First-principles data

Hf substituting for Mg (6-fold site) in Mg2Mo3O8 (P63mc) (1 in 4) was studied in LAK (remark: doubtful: a label or description may not fit the structure that was computed), where its computed widest gap near the Fermi level equals 0.901 eV and its computed gap between filled and empty levels equals 0.000 eV.
Hf substituting for Cd in orthorhombic As4Cd2Ge (Pnma, no. 62) (substituted fraction x = 1/8) was studied in hybrid DFT (HSE06), where its computed widest gap near the Fermi level equals 0.277 eV and its computed gap between filled and empty levels equals 0.000 eV.
CsH2I (Pmmn) was studied in hybrid DFT (HSE06), where its computed widest gap near the Fermi level equals 5.483 eV and its computed gap between filled and empty levels equals 5.483 eV.
Within hybrid DFT (HSE06), Pb substituting for In (next to 4 P) in orthorhombic AsIn4P3 (I212121, no. 24) (Pb doping level: 12.5%) is found to have a computed widest gap near the Fermi level of 0.294 eV and a computed gap between filled and empty levels of 0.000 eV.
Within hybrid DFT (HSE06), Zn substituting for B in CuHg2BSe4 (I-4) (1 in 5) is found to have a computed widest gap near the Fermi level of 0.720 eV and a computed gap between filled and empty levels of 0.000 eV.
triclinic Ge9Si3Sn4 (P1, no. 1) was studied in hybrid DFT (HSE06), where its computed widest gap near the Fermi level equals 0.429 eV and its computed gap between filled and empty levels equals 0.429 eV.
In experiments on Cu2GeHgS4 (high-temperature orthorhombic, Pmn21), the band gap is 1.6 eV. Within hybrid DFT (HSE06), stannite Cu2GeHgS4 (I-42m, no. 121) is found to have a computed widest gap near the Fermi level of 1.178 eV and a computed gap between filled and empty levels of 1.178 eV.
Ga5AlNP5 (Pm) was studied in hybrid DFT (HSE06), where its computed widest gap near the Fermi level equals 1.051 eV and its computed gap between filled and empty levels equals 1.051 eV.
Within RS-DDH, monoclinic I4In2Sr (C2/m, no. 12) is found to have a computed widest gap near the Fermi level of 3.270 eV and a computed gap between filled and empty levels of 3.270 eV.
Within r2SCAN+D3(BJ)-ATM, monoclinic Bi2LaLi2Na (C2/m, no. 12) is found to have a computed widest gap near the Fermi level of 0.495 eV and a computed gap between filled and empty levels of 0.495 eV.
Cd substituting for In (site 3 of 5) in In5Al2P7 (P1) (1 in 10) was studied in DFT (r2SCAN), where its computed widest gap near the Fermi level equals 1.572 eV and its computed gap between filled and empty levels equals 0.000 eV.
A neutral Se vacancy defect (next to 2 Cd and 2 Mg) in triclinic Cd4MgS3Se2 (P1, no. 1) (cell size N_atoms = 30) was studied in r2SCAN+D3(BJ), where its computed widest gap near the Fermi level equals 1.777 eV and its computed gap between filled and empty levels equals 1.777 eV.
In experiments on O2Si (P42/mnm), the optical gap is 8.75 eV (single crystal, 290 K, optical absorption threshold). stishovite (O2Si) (P42/mnm, no. 136) was studied in r2SCAN50, where its computed widest gap near the Fermi level equals 12.51 eV and its computed gap between filled and empty levels equals 12.51 eV.
Within TASK, Sn substituting for Sb (site 5 of 7) in In4Al3Sb7 (Cm) (1 in 21) is found to have a computed widest gap near the Fermi level of 1.120 eV and a computed gap between filled and empty levels of 0.000 eV.
Within HSE12, Cd substituting for Bi in monoclinic Bi2O10Se3 (C2/c, no. 15) (substituted fraction x = 1/4) is found to have a computed widest gap near the Fermi level of 3.433 eV, a computed gap between filled and empty levels of 1.893 eV, a net spin moment of the cell of 1 μB and a largest spin moment on one atom of 0.264 μB.
Within OFR2, triclinic Ga2PSb (P1, no. 1) is found to have a computed widest gap near the Fermi level of 0.224 eV and a computed gap between filled and empty levels of 0.224 eV.
A neutral In-on-Ga antisite defect (site 2 of 2) in monoclinic Al5As8Ga2In (Cm, no. 8) (cell size N_atoms = 32) was studied in DFT-PBEsol, where its computed widest gap near the Fermi level equals 0.875 eV and its computed gap between filled and empty levels equals 0.875 eV.
Within AM05, SbFeO2F2 (C2/c) is found to have a computed widest gap near the Fermi level of 0.610 eV and a computed gap between filled and empty levels of 0.610 eV.
Within mBJ, S substituting for O (3-fold site) in orthorhombic O4SnZn2 (Cmmm, no. 65) (substituted fraction x = 1/16) is found to have a computed widest gap near the Fermi level of 2.241 eV and a computed gap between filled and empty levels of 2.241 eV.
A sheet of Mo4S8Se2Ti was studied in HISS+SOC, where its computed widest gap near the Fermi level equals 0.668 eV and its computed gap between filled and empty levels equals 0.126 eV.
trigonal Cs2La2SSe3 (P3m1, no. 156) was studied in vdW-DF-cx, where its computed widest gap near the Fermi level equals 2.200 eV and its computed gap between filled and empty levels equals 2.200 eV.
monoclinic AlN4ScY2 (C2/m, no. 12) was studied in hybrid DFT (HSE06), where its computed widest gap near the Fermi level equals 1.302 eV and its computed gap between filled and empty levels equals 1.302 eV.
Within DFT (LDA), In substituting for Ag in AgNCO (R-3) (8.33% In) is found to have a computed widest gap near the Fermi level of 2.618 eV and a computed gap between filled and empty levels of 2.618 eV.
Ti substituting for Ga in TlSe-type InGaTe2 (I4/mcm) (1 in 8) was studied in hybrid DFT (HSE06), where its computed widest gap near the Fermi level equals 0.329 eV and its computed gap between filled and empty levels equals 0.000 eV.